According to AM05, the (11-20) surface of Pt3Cu in R-3m (5.4 Å film) has a density of states within about 0.2 eV of the Fermi level of 1.643 states/eV per atom. At the r²SCAN level, TaNO in C2/m shows a mean distance from Ta to its 6 nearest neighbours of 2.060 Å. According to GGA-PBEsol, Na2CdBr2Cl2 in Cmmm has a static permittivity of 6.2. At the GGA-PBEsol level, Ba2SrMnS5O in I4mm shows a density of 4.279 g/cm³, a mean distance to the nearest neighbour of 2.390 Å, a lattice constant a of 7.082 Å, a lattice constant c of 9.186 Å, a mean distance from O to its nearest neighbour of 1.726 Å and a mean distance from S to its nearest neighbour of 2.299 Å. At the BLYP level, a Cd dopant on a Ga site in Mg6ZnGa in Amm2 (1 of 8 replaced) (remark: doubtful: it includes the strain energy of another functional's geometry) shows a substitution energy of -0.12 eV. According to GGA-PBEsol, the (11-20) surface of InGa2AlO6 in R-3 (7.8 Å film) has a surface energy of 1.28 J/m². According to GGA-PBEsol, a P dopant on an O site (3-fold site) in Bi12SnO20 in I23 (1 of 20 replaced) has a substitution energy of 4.35 eV. According to revPBE0, cubic inverse perovskite Ca3SiO has a calculated widest gap near the Fermi level of 1.122 eV and a calculated gap between filled and empty levels of 1.122 eV. When Ca3SiO (Pnma) is measured, the band gap is 0.87 eV (powder, diffuse reflectance). At the HISS level, a Ti dopant on a Ta site in TaPt2Ni in Pmmn (1 of 8 replaced) shows a density of states within about 0.4 eV of the Fermi level of 0.350 states/eV per atom. According to PET-OMat-S (machine-learned potential), Ag2Cu4Al in R3m (remark: without LO-TO splitting) has a top optical phonon of 288 cm⁻¹. At the GGA-PBEsol level, the (10-10) surface of Ti2TaC2N in P-3m1 (10.6 Å film) shows a density of states within about 0.2 eV of the Fermi level of 0.387 states/eV per atom. According to AM05, URuSn in P31m has a density of states within about 0.4 eV of the Fermi level of 1.903 states/eV per atom, a spin polarisation near the Fermi level of 60.38 % and a largest spin moment on one atom of 1.401 μB.